Computed values

Compound & Space group & System & Functional & Remark & Result & measured \\
\hline
InGa4P4As & R3m & (11-20) surface, 7.9 Å film & PBEsol+D3(BJ) & - & calculated smallest direct gap 1.647 eV & - \\
potassium bismuth telluride (KBiTe₂) & R3̄m, No. 166 & (112̄0) slab, 6.8 Å slab & r2SCAN & - & calculated smallest direct gap 0.835 eV & - \\
calcium antimonide (CaSb) & R3m, No. 160 & (112̄0) slab, 4.8 Å slab & HISS & - & calculated smallest direct gap 1.114 eV & - \\
CdGeTeO₆ & P312, No. 149 & - & HSE06 & - & calculated smallest direct gap 4.363 eV & - \\
Ag₂GeTe₃ & Cmc2₁, No. 36 & (110) slab, 6.6 Å slab & HSE06 & - & calculated smallest direct gap 1.760 eV & - \\
rubidium sodium rhodium chloride (Rb₂NaRhCl₆) & P3̄m1, No. 164 & - & HSEsol & - & calculated smallest direct gap 3.584 eV & - \\
ordered Sn₀.₄Ge₀.₆Se₀.₂Te₀.₈ & R3m, No. 160 & (112̄0) slab, 8.7 Å slab & HSE06 & - & calculated smallest direct gap 1.242 eV & - \\
Sr₂SbSnP & P2₁/m, No. 11 & - & HSE06 & - & calculated smallest direct gap 1.254 eV & - \\
cadmium sulfide (CdS) & R3m, No. 160 & - & TASK & - & calculated smallest direct gap 2.692 eV & CdS (P63mc): band gap 2.4 eV (295 K) \\
ordered HfS₀.₅Se₁.₅ & P2/m, No. 10 & 2D form, layer count 2 & r2SCAN & - & calculated smallest direct gap 0.963 eV & bulk HfS0.5Se1.5 (alloy, P-3m1): band gap 1.35 eV (300 K, optical absorption edge) \\
ZnInAsTe & R3m, No. 160 & (112̄0) slab, 10.7 Å slab & PBEsol & - & calculated smallest direct gap 0.803 eV & - \\
gallium oxide (GaO) & P4₁2₁2, No. 92 & - & HSEsol & - & calculated smallest direct gap 4.841 eV & - \\
CdZnS2 & Pmc21 & (010) surface, 6.9 Å film & HSE06 & - & calculated smallest direct gap 3.017 eV & - \\
cadmium tin chloride (CdSnCl₆) & R3̄, No. 148 & - & optB86b-vdW & - & calculated smallest direct gap 2.011 eV & - \\
Cs₂CaCl₂I₂ & I4/mmm, No. 139 & (100) slab, 5.4 Å slab & GAM & - & calculated smallest direct gap 3.769 eV & - \\
sodium mercury fluoride (NaHgF₃) & R3c, No. 161 & - & HSE06 & doubtful: two programs disagree under PBEsol & calculated smallest direct gap 3.317 eV & - \\
In2Ga2S3Se3 & C2 & (100) surface, 9.5 Å film & r2SCAN & - & calculated smallest direct gap 1.131 eV & - \\
Al2MoO6 & P42/mnm & (100) surface, 6.7 Å film & GW (G0W0@r2SCAN) & - & calculated smallest direct gap 3.185 eV & - \\
BeAg2I4 & I-42m & - & HISS & - & calculated smallest direct gap 4.045 eV; hole mass (harmonic mean over directions) 0.611 m_e & - \\
In2Ga2P3As & P3m1 & (11-20) surface, 6.0 Å film & HISS & - & calculated smallest direct gap 1.923 eV & - \\
calcium gold arsenide (CaAuAs) & P6₃mc, No. 186 & (112̄0) slab, 11.0 Å slab & HSE06 & - & calculated smallest direct gap 1.089 eV & - \\
KIn₂ClBr₂ & I4/mmm, No. 139 & (110) slab, 12.9 Å slab & optB86b-vdW & - & calculated smallest direct gap 2.293 eV & - \\
MoTe2 & P63mc & sheet, 1 layer & HSE06 & - & calculated smallest direct gap 1.520 eV & bulk MoTe2 (P63/mmc): smallest direct gap 1.06 eV (spectroscopic ellipsometry) \\
Li₂HgSiSe₄ & I4̄2m, No. 121 & (100) slab, 8.6 Å slab & HSE06 & - & calculated smallest direct gap 1.444 eV & - \\